Comparing methods with experiment: net moment

### NaCl-type PuP
| source | value | notes |
|---|---|---|
| measured | 0.25 μB | saturation moment per atom, NaCl type, approximate |
| measured | 0.21 μB | saturation moment per atom, NaCl type, extrapolated to 0 K |
| measured | 0.385 μB | saturation moment per atom, NaCl type, extrapolated to 0 K |
| hybrid DFT (HSE06) | 2.492 μB/atom | calculated |
| DFT (PBEsol) | 2.451 μB/atom | calculated |
| DFT (LDA) | 2.414 μB/atom | calculated |

### ThCr2Si2-type TbFe2Ge2
| source | value | notes |
|---|---|---|
| measured | 1.7 μB | saturation moment per atom, in a saturating field, along c, 2 K, SQUID magnetisation at 70 kOe |
| r2SCAN+SOC | 2.125 μB/atom | calculated |
| BEEF-vdW | 1.388 μB/atom | calculated |
| DFT (PBEsol) | 1.373 μB/atom | calculated |

### Th6Mn23-type Y6Fe23
| source | value | notes |
|---|---|---|
| measured | 1.3 μB | saturation moment per atom |
| measured | 1.57 μB | saturation moment per atom, Th6Mn23 type, powder, 4.2 K, Faraday magnetometry |
| DFT (r2SCAN) | 1.877 μB/atom | calculated |

### GdSi (Pnma)
| source | value | notes |
|---|---|---|
| measured | 3.65 μB | saturation moment per atom, single crystal, in a saturating field, 4.2 K, pulsed-field magnetization up to 40 T |
| DFT (PBE) | 0 μB/atom | calculated |
| DFT (PBEsol) | 3.63 μB/atom | calculated |
| hybrid DFT (HSE06) | 3.693 μB/atom | calculated |

### HgCr2S4 (Fd-3m)
| source | value | notes |
|---|---|---|
| measured | 0.757 μB | saturation moment per atom, spinel, 4 K |
| measured | 0.8571 μB | saturation moment per atom, 2 K, SQUID magnetometry |
| measured | 0.78 μB | saturation moment per atom, spinel, in a saturating field, metamagnetic, spiral order in zero field |
| DFT (r2SCAN) | 0.857 μB/atom | calculated |
| DFT (LDA) | 0.849 μB/atom | calculated |
| PBE0 | 0.857 μB/atom | calculated |

### DyCo3B2 (P6/mmm)
| source | value | notes |
|---|---|---|
| measured | 1.267 μB | saturation moment per atom, 5 K, SQUID magnetometry |
| PBEsol+U | 0.831 μB/atom | calculated |
| DFT (PBEsol) | 0.876 μB/atom | calculated |
| hybrid DFT (HSE06) | 1.03 μB/atom | calculated |

### LuFe2 (Fd-3m)
| source | value | notes |
|---|---|---|
| measured | 0.95 μB | saturation moment per atom, lower end of the range 2.85-3.00 quoted from two earlier measurements |
| DFT (r2SCAN) | 1.19 μB/atom | calculated |
| DFT (PBE) | 0.952 μB/atom | calculated |
| DFT (PBEsol) | 0.934 μB/atom | calculated |

### hexagonal TbH3O3 (P63/m)
| source | value | notes |
|---|---|---|
| measured | 1.29 μB/atom | along c, by magnetisation measurements, on a single crystal |
| hybrid DFT (HSE06) | 0.857 μB/atom | calculated |
| DFT (r2SCAN) | 0.857 μB/atom | calculated |
| DFT (PBEsol) | 0.857 μB/atom | calculated |